First-principles data

monoclinic Sr3Rh4Zn2 (C2/m)
functional: r²SCAN
min. internuclear distance: 2.530 Å

monoclinic Fr4NaAg3S4 (C2/m)
functional: GGA-PBEsol
theoretical band-gap energy: 1.6 eV

1T-titanium disulfide, Nb incorporated on the Ti sublattice (Nb_Ti), 1 in 9
functional: SevenNet-0+D3(BJ) (machine-learned potential)
substitutional energy: 1.0 eV

Nb4N5 (I4/m), B substituting for N (4-fold site), 1 in 20
functional: r2SCAN+D3(BJ)
density of electronic states g(E) within roughly 0.4 eV on either side of the Fermi level: 0.211 states/eV per atom

cubic Ca8ZnCd3Si4 (Pm-3m)
functional: optB88-vdW
remark: doubtful: it includes the strain energy of another functional's geometry
ΔH_mix relative to Ca2ZnSi (Fm-3m) and Ca2CdSi (Fm-3m): 0.099 meV atom⁻¹

C15 NbCo2, La incorporated on the Nb sublattice (La_Nb), 1 in 8
functional: HSE
density of electronic states g(E) within roughly 0.4 eV on either side of the Fermi level: 0.782 states/eV per atom

orthorhombic BaZn2Al5 (Immm)
functional: PET-MAD-S 1.6 (machine-learned potential)
G_VRH: 40.20 GPa
polycrystalline Young's modulus (Hill): 99.49 GPa
Poisson's ratio (Voigt–Reuss–Hill average): 0.237
aggregate compressional wave velocity VP: 5.264 km s⁻¹
polycrystalline transverse sound velocity: 3.089 km s⁻¹
Debye temperature derived from elastic moduli: 376.5 K

orthorhombic Sr4RuGaO8 (Cmmm), neutral Sr vacancy defect (v_Sr) (site 2 of 2), 28-atom cell
functional: PBE0-1/3
remark: not the ground state; doubtful: the run may have ended in a false, metastable or unconverged electronic or spin state
theoretical widest gap in the density of states around EF: 0.937 eV
theoretical highest occupied to lowest unoccupied eigenvalue gap: 0.000 eV
largest single-site spin moment (m_max): 1.612 μ_B

orthorhombic Ga3AlNAs3 (Pmm2)
functional: r²SCAN
lattice constant a: 3.777 Å
cell length b: 3.841 Å
unit-cell edge length c: 10.54 Å

tetragonal MgCd2Hg2S5 (I-4m2)
functional: OFR2
electron band mass: 0.11 m_0

tetragonal WIr2Ga(110) surface (P4/mmm), 4.0 Å film
functional: HSE
theoretical band-gap energy: 0.0 eV

monoclinic Ga5PAs3Sb (Cm)
functional: r²SCAN
electron band mass: 0.06 m_0

triclinic In5Al2P7 (P1), Ga incorporated on the In sublattice (Ga_In) (site 3 of 5), 1 in 10
functional: GGA-PBEsol
substitutional energy: -0.4 eV

monoclinic SnGe4S2Te3 (Cm), Se incorporated on the S sublattice (Se_S) (3-fold site), 1 in 6
functional: r²SCAN
remark: doubtful: the cells may differ in a second way, such as a distortion that only some of them made, so their differences needn't come from the stated change
substitutional energy: -0.2 eV

tetragonal TiRu5Si4 (P4/mmm)
functional: SOGGA
theoretical band-gap energy: 0.0 eV

cubic Pd2AuZn(110) surface (Fm-3m), 6.6 Å film
functional: GGA-PBEsol
density of electronic states g(E) within roughly 0.2 eV on either side of the Fermi level: 0.304 states/eV per atom

trigonal MoPd2Au2(10-10) surface (P-3m1), 9.7 Å film
functional: DFT-LDA
density of electronic states g(E) within roughly 0.2 eV on either side of the Fermi level: 0.676 states/eV per atom

kesterite CZTSe (I-4), Cr incorporated on the Cu sublattice (Cr_Cu) (site 1 of 2), 1 in 8
functional: r²SCAN
net μ_spin per cell: 4.927 μ_B
largest single-site spin moment (m_max): 4.023 μ_B

orthorhombic ScGe (scandium monogermanide) (Pnma), (001) surface plane, 10.8 Å film
functional: r²SCAN
density of electronic states g(E) within roughly 0.2 eV on either side of the Fermi level: 0.671 states/eV per atom

cubic WZn6 (Fm-3m), neutral Zn on the W site (Zn_W), 28-atom cell, Zn-rich
functional: r2SCAN+D3(BJ)-ATM
energy of formation: 1.5 eV

Nb4Rh (R-3m)
functional: HSE
theoretical band-gap energy: 0.0 eV

tetragonal PdCuIn4 (I422), neutral Pd vacancy defect (v_Pd), 24-atom cell, from the pure elements
functional: r²SCAN
energy of formation: 1.6 eV

rhombohedral GaAl4P4As (R3m), neutral Ga on the As site (Ga_As), 70-atom cell
functional: PBEsol+D3
remark: doubtful
net μ_spin per cell: 0.192 μ_B
largest single-site spin moment (m_max): 0.025 μ_B

orthorhombic NaNiO2 (sodium nickel oxide) (Pmmn), (010) surface plane, 6.8 Å film
functional: PBEsol+DMFT
theoretical band-gap energy: 0.3 eV

zinc-blende ZnS (F-43m)
functional: PET-OMAD-S (machine-learned potential)
aggregate compressional wave velocity VP: 5.342 km s⁻¹
polycrystalline transverse sound velocity: 2.812 km s⁻¹
Debye temperature derived from elastic moduli: 349.5 K
expt.: longitudinal speed of sound = 5.31 km/s (sphalerite, mean value for mineral), transverse speed of sound = 2.78 km/s (from the shear modulus and density), Debye temperature = 315 K (zincblende)

orthorhombic TiW(010) surface (Cmme), 9.1 Å film
functional: DFT-LDA
remark: doubtful: it includes the strain energy of another functional's geometry
surface energy per unit area: 2.7 J m⁻²

TaWMo3 (I4mm), V substituting for W, 1 in 5
functional: MS0
remark: doubtful: it includes the strain energy of another functional's geometry
substitutional energy: -0.3 eV

tetragonal ScRu4Sn3(100) surface (I4/mmm), 11.2 Å film
functional: GGA-PBEsol
density of electronic states g(E) within roughly 0.2 eV on either side of the Fermi level: 0.642 states/eV per atom

orthorhombic CaVO3(100) surface (Pnma), 8.0 Å film
functional: r²SCAN
workfunction: 4.1 eV

tetragonal BaYMn4P4 (P4/mmm), neutral Ba on the Y site (Ba_Y), 40-atom cell
functional: PBEsol+DMFT
largest persistent d-electron local moment in the paramagnet: 1.754 μ_B
largest instantaneous d-shell magnetic moment: 2.515 μ_B

tetragonal Ni2AuGa (P4/mmm), Ge incorporated on the Ga sublattice (Ge_Ga), 1 in 8
functional: HSE
substitutional energy: 0.5 eV

orthorhombic La2Cu2O5 (Pbam), Gd incorporated on the La sublattice (Gd_La), 1 in 8
functional: GGA-PBEsol
remark: doubtful
net μ_spin per cell: 5.837 μ_B